Calculated properties

According to HSE06, ferroelectric LiNbO3 (R3c) has a bulk modulus K of 115 GPa. In experiments on it, the bulk modulus is 114.9 GPa (trigonal, single crystal, 293 K, Hill average of single-crystal constants, adiabatic, resonance).

At the BLYP level, rock-salt PbTe shows an electronic dielectric constant of 23.9. Measurements on it find an electronic permittivity of 31.8.

According to BEEF-vdW, Ca3Ga3TaSi2O14 (P321, No. 150) has a C33 of 200 GPa, a C44 of 24.0 GPa and a C66 of 39.6 GPa. As measured, Ca3Ga3TaSi2O14 (P321) has a C33 of 227.3 GPa (296 K, at constant electric field), a C44 of 41.5 GPa (impedance and pulse-echo) and a C66 of 38.3 GPa (4.2 K, ultrasonic pulse-echo).

At the HSE06 level, SrMg3SiN4 (I4_1/a, No. 88) shows a mean atomic volume of 12 Å3/atom. In the lab, it shows a volume of 12.40 Å³/atom (293 K, diffraction).